Computed values

GeSi$_3$O$_8$ in Pmmm, orthorhombic was studied in PET-OMAD-S+D3(BJ) (machine-learned potential), where its volume equals 8.1 Å³/atom. Within GGA-PBE, ZnSnO$_2$ in Imma, orthorhombic is found to have an effective mass of electrons of 0.31 m_e. NiCdSn$_8$ in C222, orthorhombic was studied in GGA-PBEsol, where its volume equals 24.4 Å³/atom. Within r²SCAN, HfZrO4 in Pc (at 8 GPa) is found to have a largest O–ligand distance in the first coordination shell of 2.211 Å and a volume strain ε$_V$ of -4.705 %. Within PET-OMat-S (machine-learned potential), K$_2$ZrMoO$_6$ in P4/mmm, tetragonal is found to have a C$_{44}$ of 72.88 GPa, an isotropic Poisson ratio (VRH) of 0.229, a longitudinal sound speed in the polycrystalline material of 7.724 km s⁻¹, a transverse elastic wave velocity in the polycrystal of 4.580 km s⁻¹ and a Debye temperature Θ$_D$ from the average sound velocity of 632.3 K. Within r²SCAN, Sn$_5$Si$_3$ in Cm, monoclinic is found to have a unit-cell edge length a of 16.14 Å, a lattice parameter b of 4.327 Å, a cell length c of 7.508 Å, a volumetric mass density of 4.842 g/cm3, a nearest-neighbor distance averaged over all atoms of 2.631 Å and an angle β between the conventional lattice vectors a and c of 117.6 degrees. Zr$_3$VC$_4$ in Pm$\bar{3}$m, cubic was studied in SevenNet-0 (machine-learned potential), where its Voigt–Reuss–Hill shear modulus equals 143.7 GPa, its E$_{VRH}$ equals 360.9 GPa, its C$_{11}$ equals 515.5 GPa, its C$_{12}$ equals 111.5 GPa, its C$_{44}$ equals 114.1 GPa and its isotropic Poisson ratio (VRH) equals 0.256. Zr$_2$Si$_3$C$_2$Ge$_3$ in R3m, rhombohedral was studied in GGA-PBE, where its density of states within about 0.2 eV of the Fermi energy equals 0.607 states/eV per atom. TaVSe$_5$ in I4mm, tetragonal (on the lattice of TaNbSe5) was studied in RPBE, where its calculated VBM–CBM gap equals 0.00 eV. Sn$_2$Si$_3$ in Imm2, orthorhombic was studied in GFN1-xTB (tight binding), where its volume equals 26.0 Å³/atom. Ga$_3$Al$_5$As$_8$ in P3m1, trigonal (-2.4% biaxial strain in the (11-20) plane) was studied in PET-MAD-S 1.6 (machine-learned potential), where its volume equals 22.2 Å³/atom. Within GGA-PBE, Mg$_6$CdZnSe$_8$ in C2/m, monoclinic is found to have a volumetric mass density of 4.704 g/cm3, a nearest-neighbor distance averaged over all atoms of 2.736 Å, a unit-cell edge length a of 13.54 Å, a lattice parameter b of 7.818 Å, a cell length c of 6.768 Å and an angle β between the conventional lattice vectors a and c of 109.7 degrees. Within PET-OMat-S (machine-learned potential), MgZnSi2O6 in Cm (+2% uniaxial strain along [010]) is found to have a ΔE vs. the undeformed cell of 3.922 meV atom⁻¹ and a uniaxial stress (tension positive) of 5.781 GPa. Within r²SCAN, SrSnO$_2$ in P2$_1$/m, monoclinic (remark: doubtful: it includes the strain energy of another functional's geometry) is found to have a formation energy of -2.21 eV atom⁻¹. Within PET-MAD-S 1.6+D3(BJ) (machine-learned potential), Cd$_2$ZnTe$_3$ in Cc, monoclinic is found to have an energy relative to the Imm2 ordering of -1.631 meV atom⁻¹. Within HSE06@PBE, a two-dimensional (2D) nanosheet of WS$_2$ (+2% biaxial strain in its plane) is found to have an E$_{vac}$ − E$_{VBM}$ of 5.82 eV. BiRuTi2O6 in R3 (at 5 GPa) was studied in GGA-PBEsol, where its unit-cell edge length a equals 5.422 Å, its cell length c equals 12.98 Å, its volumetric mass density equals 7.567 g/cm3, its nearest-neighbor distance averaged over all atoms equals 2.001 Å and its ⟨d$_{NN}$⟩ (Ti site, 6-fold coordination) equals 2.003 Å. Within GGA-PBE, HfTaV$_4$ in R$\bar{3}$m, rhombohedral (-4.5% biaxial strain in the (11-20) plane, other dimensions held) is found to have a nearest-neighbor distance averaged over all atoms of 2.573 Å, a minimum distance from V to its nearest neighbors of 2.422 Å and a largest V–ligand distance in the first coordination shell of 2.993 Å. TaSbO$_5$ in Pmma, orthorhombic (at 8 GPa) was studied in DFT-LDA, where its volume equals 13.2 Å³/atom. Within GW (G0W0@PBE), rock-salt NaF is found to have a calculated VBM–CBM gap of 10.64 eV. In the lab, NaF (Fm-3m) shows a band gap of 11.6 eV (NaCl structure). Mg$_5$Cd$_3$S$_8$ in P$\bar{4}$, tetragonal was studied in HSE, where its calculated VBM–CBM gap equals 3.59 eV. Within r²SCAN, PbHgSe2 in P-6m2 is found to have a density of states within about 0.2 eV of the Fermi energy of 0.138 states/eV per atom. Within r²SCAN, a two-dimensional (2D) nanosheet of ZrMo$_2$O$_8$ (+3.2% uniaxial strain in its plane, at right angles to a shortest lattice vector) is found to have an effective mass of electrons of 0.65 m_e. Mn$_3$Pt$_3$SbP$_2$ in P$\bar{6}$, hexagonal was studied in MACE-MPA-0 (machine-learned potential), where its C$_{11}$ equals 163.8 GPa, its C$_{12}$ equals 118.3 GPa, its C$_{13}$ equals 73.49 GPa, its C$_{33}$ equals 130.6 GPa and its C$_{44}$ equals -16.78 GPa. CdZn$_3$S$_2$Se$_2$ in P3m1, trigonal was studied in r²SCAN0, where its calculated VBM–CBM gap equals 2.76 eV. Pb3Cd3STe5 in Pmmm was studied in rVV10, where its calculated VBM–CBM gap equals 0.00 eV. Within MACE-MPA-0 (machine-learned potential), CuNi$_4$GaSe$_8$ in F$\bar{4}$3m, cubic (+0.75% biaxial strain in the (110) plane) is found to have a ΔE vs. the undeformed cell of 0.779 meV atom⁻¹ and an avg. in-plane stress (+ = tension) of 0.867 GPa. famatinite (Cu$_3$SbS$_4$) (-1% biaxial strain in the (001) plane) was studied in GGA-PBEsol, where its volume equals 18.9 Å³/atom. In experiments on unstrained Cu3SbS4 (I-42m), the volume is 19.55 Å³/atom (diffraction). CoNi$_2$Si$_6$ in Immm, orthorhombic (at 10 GPa) was studied in r²SCAN, where its unit-cell edge length a equals 3.713 Å, its lattice parameter b equals 5.263 Å, its cell length c equals 11.13 Å, its volumetric mass density equals 5.265 g/cm3, its nearest-neighbor distance averaged over all atoms equals 2.264 Å and its minimum distance from Ni to its nearest neighbors equals 2.279 Å. SrHfCu$_8$Ge$_2$ in Cmmm, orthorhombic (-0.8% biaxial strain in the (010) plane) was studied in PET-OMAD-S (machine-learned potential), where its volume equals 14.4 Å³/atom. Co$_3$Ni$_2$Si$_{10}$ in C2/m, monoclinic (-3% uniaxial strain along [010]) was studied in MACE-MPA-0 (machine-learned potential), where its volume equals 13.0 Å³/atom. Within PBE+U, Gd2GeSi3 in Pnma is found to have a formation energy of -0.47 eV atom⁻¹.